1. Ta [Im-3m]: DFT-LDA length of lattice vector a 3.252 Å, D_calc 17.48 g cm⁻³, mean nearest-neighbor separation 2.816 Å, average distance d_avg from Ta to the 8 nearest atoms 2.816 Å; vs experiment: a = 3.3 Å (bcc, bulk), density 16.6 g/cm³ (cubic)
2. HfO2 (hafnium oxide) [Pca21]: GGA-PBE length of lattice vector a 5.288 Å, lattice constant b 5.069 Å, lattice constant c 5.100 Å, D_calc 10.23 g cm⁻³, mean nearest-neighbor separation 2.076 Å, smallest interatomic separation 2.048 Å; vs experiment: HfO2 (phase not stated): density 10.1 g/cm³
3. GaAlAsBi [R3m], Zn substituting for Ga, 1 in 7: GGA-PBEsol length of lattice vector a 4.200 Å, lattice constant c 21.12 Å, avg. dopant–NN distance (4 neighbors) 2.577 Å, change in average atomic volume -0.768 %
4. ordered Hf0.75Ti0.25N [Pm-3m]: GGA-PBE length of lattice vector a 4.480 Å
5. 4H-germanium: GGA-PBE length of lattice vector a 4.065 Å, lattice constant c 13.33 Å, D_calc 5.058 g cm⁻³, mean nearest-neighbor separation 2.488 Å, shortest distance between non-H atoms 2.484 Å; vs experiment: a = 3.99, c = 13.107 Å (4-layer polytype, powder X-ray diffraction refinement); Ge (α, Fd-3m): density 5.32 g/cm³
6. MoCr2Si6 [C222], Ta_{Mo}, 1-in-4 replacement: GGA-PBE length of lattice vector a 4.537 Å, lattice constant b 7.798 Å, lattice constant c 6.442 Å, avg. dopant–NN distance (10 neighbors) 2.604 Å, change in average atomic volume 0.895 %
7. ordered Sn0.75Ge0.25O2 [Pmmm]: GGA-PBEsol length of lattice vector a 3.145 Å, lattice constant b 6.609 Å, lattice constant c 6.675 Å
8. Mg3Sb2 [P-3m1], Ge substituting for Sb, 1 in 12: r²SCAN length of lattice vector a 4.559 Å, lattice constant c 7.175 Å, avg. dopant–NN distance (7 neighbors) 2.742 Å, change in average atomic volume -1.307 %
9. CaHfCd6 [P4/mmm]: GGA-PBEsol length of lattice vector a 6.205 Å, lattice constant c 4.516 Å
10. Al4TeSe2S [P3m1]: PBE+D3(BJ) length of lattice vector a 3.770 Å, lattice constant c 16.33 Å
11. FeBi2Se4 [R-3m]: rev-vdW-DF2 length of lattice vector a 4.023 Å, lattice constant c 38.32 Å, D_calc 7.323 g cm⁻³, mean nearest-neighbor separation 2.770 Å, mean interlayer spacing ⟨d⟩ 12.77 Å
12. wurtzite HgS [P63mc]: r²SCAN length of lattice vector a 4.195 Å, lattice constant c 6.843 Å, D_calc 7.410 g cm⁻³, mean nearest-neighbor separation 2.565 Å, average distance d_avg from Hg to the 4 nearest atoms 2.568 Å; vs experiment: HgS (phase not stated): density 8.09 g/cm³
13. ordered Zr0.5Ti0.5Si [Pmc21]: GGA-PBE length of lattice vector a 3.729 Å, lattice constant b 5.180 Å, lattice constant c 6.810 Å, D_calc 4.930 g cm⁻³, mean nearest-neighbor separation 2.550 Å, smallest interatomic separation 2.439 Å
14. YAl3N4 [Cm]: GGA-PBE length of lattice vector a 11.93 Å, lattice constant b 3.297 Å, lattice constant c 5.770 Å, D_calc 3.760 g cm⁻³, mean nearest-neighbor separation 1.946 Å, cell angle beta (conventional cell) 118.4 degrees
15. SnSi2CGe2 [P3m1]: r²SCAN length of lattice vector a 3.800 Å, lattice constant c 9.339 Å
16. GaIn2P2As [P3m1], Pb_{Ga}, 1-in-4 replacement: DFT-LDA length of lattice vector a 4.127 Å, lattice constant c 10.03 Å, avg. dopant–NN distance (4 neighbors) 2.699 Å, change in average atomic volume 3.610 %
17. SnGe2Te3 [Cm]: GGA-PBEsol length of lattice vector a 7.402 Å, lattice constant b 12.81 Å, lattice constant c 4.278 Å, D_calc 6.413 g cm⁻³, mean nearest-neighbor separation 2.857 Å, average distance d_avg from Te to the 6 nearest atoms 3.041 Å
18. Ga4Se3S [P3m1]: PBE+D3(BJ) length of lattice vector a 3.729 Å, lattice constant c 15.71 Å
19. NaCu4Sb2 [R-3m]: GGA-PBE length of lattice vector a 4.289 Å, lattice constant c 25.68 Å, D_calc 6.340 g cm⁻³, mean nearest-neighbor separation 2.681 Å, smallest interatomic separation 2.558 Å; vs experiment: a = 4.262, c = 25.413 Å (CaCu4P2 type)
20. NbMoN2 [Imm2], S_{N} (next to 4 Mo and 2 Nb), 12.5% S substitution: GGA-PBEsol length of lattice vector a 2.951 Å, lattice constant b 11.58 Å, lattice constant c 5.057 Å, avg. dopant–NN distance (6 neighbors) 2.381 Å, change in average atomic volume 5.995 %
21. Fe3O4 [I41/amd], Ni substituting for Fe (4-fold site), 1 in 12: GGA-PBE (remark: not the ground state; doubtful) length of lattice vector a 5.986 Å, lattice constant c 8.453 Å, avg. dopant–NN distance (4 neighbors) 1.909 Å, change in average atomic volume -1.956 %
22. TiMoN2 [P-3m1]: GGA-PBE length of lattice vector a 2.865 Å, lattice constant c 5.571 Å, D_calc 7.205 g cm⁻³, mean nearest-neighbor separation 2.148 Å, smallest interatomic separation 2.133 Å
23. GaP [P3m1]: GGA-PBE length of lattice vector a 3.883 Å, lattice constant c 6.391 Å
24. 3R-CaSi2 [R-3m]: GGA-PBEsol length of lattice vector a 3.811 Å, lattice constant c 15.69 Å, D_calc 2.430 g cm⁻³, mean nearest-neighbor separation 2.624 Å, smallest interatomic separation 2.405 Å; vs experiment: a = 3.825, c = 15.882 Å (3-layer polytype, powder X-ray diffraction); CaSi2 (hexagonal, R-3m): density 2.456 g/cm³